First-principles data

1. K6O2S (P-31m): PBEsol0 calculated minimum vertical band gap 2.756 eV
2. NiAs-type NbS, +2% uniaxial strain along [1-100]: r2SCAN+SOC volume per atom 15.7 Å³/atom; vs expt.: unstrained NbS (P63/mmc): volume = 15.42 Å³/atom (diffraction)
3. AlB2-type CrB$_{2}$: DFT (PBEsol) magnetization M 0.21 μB per atom
4. MgNi2In (P4/mmm): r2SCAN meta-GGA volume per atom 14.4 Å³/atom
5. Sr$_{2}$RuH$_{6}$ (#225), +3% biaxial strain in the (001) plane: PET-MAD-S 1.6+D3(BJ) (machine-learned potential) volume per atom 12.5 Å³/atom; vs expt.: unstrained Sr2RuH6 (Fm-3m): volume = 12.19 Å³/atom (diffraction)
6. HgCdC$_{4}$N$_{4}$S$_{4}$ (#82), +3% uniaxial strain along [100]: r2SCAN+D4 mean high-frequency relative permittivity 3.418, long-wavelength index of refraction (isotropic average) 1.849; vs expt.: unstrained HgCdC4N4S4 (I-4): refractive index = 2.073 (single crystal, at 435.8 nm, in the basal plane, 293 K)
7. Ga$_{4}$B$_{3}$P$_{7}$ (#160): DFT (PBEsol) transverse sound velocity v$_{t}$ of the polycrystalline aggregate 4.350 km s⁻¹, Debye temperature from elastic constants 565.4 K
8. GaAl$_{4}$As$_{5}$ (#119), on the lattice of GaAl4P5: r2SCAN0 calculated band gap 2.71 eV
9. W$_{2}$NbCN$_{2}$ (#44), on the lattice of Ta2NbCN2: r2SCAN meta-GGA electron-phonon coupling parameter 0.460, electron mean free path at 300 K 5.644 nm
10. LaRuSn (P4/nmm): HSE06 hybrid DFT DOS within ~0.2 eV of E$_{F}$ 0.816 states/eV per atom, Voigt–Reuss–Hill shear modulus 34.00 GPa, Hill Young's modulus E$_{H}$ 88.16 GPa, elastic modulus C$_{11}$ 148.9 GPa, elastic modulus C$_{12}$ 66.49 GPa, elastic modulus C$_{13}$ 35.14 GPa
11. SrRh$_{2}$GeP (#107): BEEF-vdW (remark: doubtful: it relaxed to a cell whose proportions differ from the given one's by over 8%) calculated band gap 0.00 eV
12. Pt$_{3}$Pb (#221), on the lattice of Pt3Al: r2SCAN meta-GGA calculated band gap 0.00 eV
13. Sr2GeO4 (Ama2): rigid-ion Morse (force field) E − E(P21/c) 68.33 meV per atom
14. TiMo$_{3}$S$_{6}$Te$_{2}$ (#156): r2SCAN+D3(BJ) lattice parameter along the a axis 3.295 Å, c 25.44 Å, density ρ 5.438 g/cm^3, average distance from each atom to its closest neighbor 2.467 Å
15. CsLiZnSe$_{2}$ (#119), on the lattice of CsLiZnS2: HSE06 hybrid DFT calculated band gap 3.41 eV
16. AgPF$_{6}$ (#225): HSE06+BSE exciton binding energy (lowest direct state) 3.400 eV
17. BaPtSe (P63/mmc): DFT (PBEsol) ΔH$_{f}$ -1.16 eV per atom
18. TiSiO$_{4}$ (#13): DFT (PBEsol) lowest zone-center optical phonon frequency (negative if imaginary) 179.2 1/cm, mean high-frequency relative permittivity 5.775, lattice thermal conductivity (κ$_{xx}$ + κ$_{yy}$ + κ$_{zz}$)/3 at 300 K 10.10 W/(m·K), Tr(κ$_{L}$)/3 at 300 K with zero isotopic mass variance 10.15 W/(m·K), long-wavelength index of refraction (isotropic average) 2.403
19. Pb$_{5}$Se$_{4}$Te (#166), -1% biaxial strain in the (0001) plane: GFN1-xTB (tight binding) ΔE vs. the undeformed cell 1.397 meV per atom, mean biaxial stress (tension positive) -0.851 GPa
20. InAlSb$_{2}$ (#160): r2SCAN meta-GGA (remark: without LO-TO splitting) ω$_{max}$(Γ) 319 1/cm
21. AsTe3 (P4/mmm): r2SCAN meta-GGA calculated band gap 0.00 eV
22. VZn$_{2}$Al (#12): r2SCAN+SOC DOS within ~0.4 eV of E$_{F}$ 0.336 states/eV per atom
23. MgIn$_{2}$SeS$_{3}$ (#1): HSE06 hybrid DFT calculated band gap 2.73 eV
24. K6OPo2 (P-3m1): PET-MAD-S 1.6 (machine-learned potential) elastic modulus C$_{44}$ 8.89 GPa, isotropic Poisson ratio (VRH) 0.234, polycrystalline longitudinal sound velocity 2.943 km s⁻¹, transverse sound velocity v$_{t}$ of the polycrystalline aggregate 1.734 km s⁻¹, Debye temperature from elastic constants 176.7 K
25. SnHfSi2O8 (Cmm2): DFT (PBEsol) density ρ 6.681 g/cm^3, average distance from each atom to its closest neighbor 1.835 Å, lattice parameter along the a axis 6.313 Å, lattice parameter b 6.368 Å, c 5.952 Å, average of the 6 shortest interatomic distances from the Hf site 2.047 Å
26. Rh$_{3}$Ir (#221), +3% uniaxial strain along [001], other dimensions held: DFT (PBEsol) DOS within ~0.2 eV of E$_{F}$ 1.308 states/eV per atom, ⟨v$_{F}$⟩ 4.938 10⁵ m/s, ΔE vs. the undeformed cell 18.63 meV per atom, uniaxial tensile stress (negative in compression) 14.03 GPa
27. MnMoF$_{6}$ (#148): DFT (PBEsol) lowest zone-center optical phonon frequency (negative if imaginary) 90.98 1/cm
28. Ag$_{2}$O$_{3}$ (#43), -1.5% uniaxial strain along [001]: HSE06 hybrid DFT lattice parameter along the a axis 10.47 Å, lattice parameter b 12.80 Å, c 3.761 Å, density ρ 6.950 g/cm^3, average distance from each atom to its closest neighbor 1.958 Å, minimum distance from Ag to its nearest neighbors 1.935 Å; vs expt.: Ag2O3 (Fdd2): a = 10.49, b = 12.869, c = 3.664 Å (diffraction, on the paper's own axes); unstrained Ag2O3 (Fdd2): density = 7.084 g/cm³
29. B$_{3}$PAsSb (#8): r2SCAN meta-GGA calculated minimum vertical band gap 1.234 eV
30. HfS₃SeTa (#156): r2SCAN+rVV10+SOC DOS within ~0.2 eV of E$_{F}$ 0.399 states/eV per atom
31. Pb$_{4}$SnSe$_{5}$ (#166): HSE06 hybrid DFT calculated band gap 0.53 eV
32. Ga5Sb3Te3 (Pmm2): DFT (PBEsol) (remark: without LO-TO splitting) ω$_{max}$(Γ) 225 1/cm